With r²SCAN, we obtain for NbO₅V in P4/nmm, #129 a B_0 of 94 GPa.
Calculations on Ag₃Ca₃F₁₈La₂V in Pm, #6 with r²SCAN yield a B_0 of 39 GPa.
With r2SCAN+rVV10, we obtain for Ca₂O₇Rb₂Si₂ in P-31m, #162 a B_0 of 106 GPa.
With r2SCAN+rVV10, we obtain for BaCu₃Se₃ in C2/m, #12 a B_0 of 59 GPa.
With r²SCAN, we obtain for La2AgN in Cmcm a B_0 of 72 GPa.
With r2SCAN+rVV10, we obtain for wolframite InO₄Ta a B_0 of 193 GPa. Measurements on it find a bulk modulus of 179 GPa (powder, X-ray diffraction under pressure).
With r²SCAN, we obtain for MgSiO3 in C2/c a B_0 of 107 GPa. Measurements on MgSiO3 (ilmenite) find a bulk modulus of 212 GPa (isothermal).
With r2SCAN+rVV10, we obtain for Ag₇Pd in Fm-3m, #225 a B_0 of 122 GPa.
With r²SCAN, we obtain for CaPdIn5 in P4/mmm a B_0 of 57 GPa.
Calculations on Pb2TeO5 in C2/c with r²SCAN yield a B_0 of 80 GPa.
With r²SCAN, we obtain for GdNi₅ in P6/mmm, #191 a B_0 of 163 GPa.
Calculations on Ta6AlSb in Pm-3 with r²SCAN yield a B_0 of 193 GPa.